Simulation summary

At the PET-OMAD-S (machine-learned potential) level, Ta3NbC2N2 (Pmm2, #25) shows a mean atomic volume of 11.0 Å^3/atom.
At the r2SCAN+D3(BJ) level, a neutral hafnium monovacancy (site 2 of 4) in Hf4ZrS9Se (P3m1, #156) (relative to the pure elements, supercell of 60 atoms) (remark: doubtful: the cell, or its vacuum, may be too small for this result) shows a formation energy of 6.90 eV.
According to MS-B86bl, a BaMgBiH(1 0 1) slab (P4/nmm, #129) (8.4 Å thick film) has an E_vac − E_VBM of 4.14 eV.
At the r2SCAN level, V2MoRuCN (C2, #5) shows a mean atomic volume of 11.1 Å^3/atom.
At the PET-OMat-S (machine-learned potential) level, a silver dopant on an iridium site (8-fold site) in Hf4Ir3Cu (I4/mmm, #139) (1 in every 12 substituted) shows a substitution energy of 2.32 eV.
Experimentally, undoped Ag2In2SiS6 (Cc) has an optical gap of 2.06 eV (single crystal, 200 K). According to r2SCAN, a neutral sulfur monovacancy (site 5 of 6) in Ag2In2SiS6 (Cc, #9) (44 atoms per supercell) has a calculated largest gap near EF of 1.751 eV and a calculated HOMO-LUMO gap of 1.751 eV.
As measured, Cd2ZnSe3 (alloy, P63mc) has a band gap of 1.99 eV (295 K, photoluminescence). According to PBEsol+D3, Cd2ZnSe3 (Cmc21) has a calculated smallest direct gap of 0.607 eV.
According to r2SCAN+SOC, Ti substituting for Hf in HfZrCTe (P-3m1) (1 in 8) has a density of electronic states g(E) within roughly 0.4 eV on either side of the Fermi level of 0.264 states/eV per atom.
According to r2SCAN, a neutral arsenic monovacancy in Ta3B2As (P63/mmc, #194) (relative to the pure elements, supercell of 36 atoms) has a formation energy of 2.92 eV.
At the vdW-DF2 level, a ScAuSnS2Se(0 1 0) slab (Cmcm, #63) (14.0 Å thick film) shows an electron affinity χ of 4.19 eV.
At the GW (G₀W₀@r2SCAN) level, a RuPS(1 0 0) slab (P21/c, #14) (10.7 Å thick film) shows a calculated energy gap of 0.94 eV.
At the HSE06 level, MgLaRu (P-62m, #189) shows a density of electronic states g(E) within roughly 0.2 eV on either side of the Fermi level of 0.481 states/eV per atom.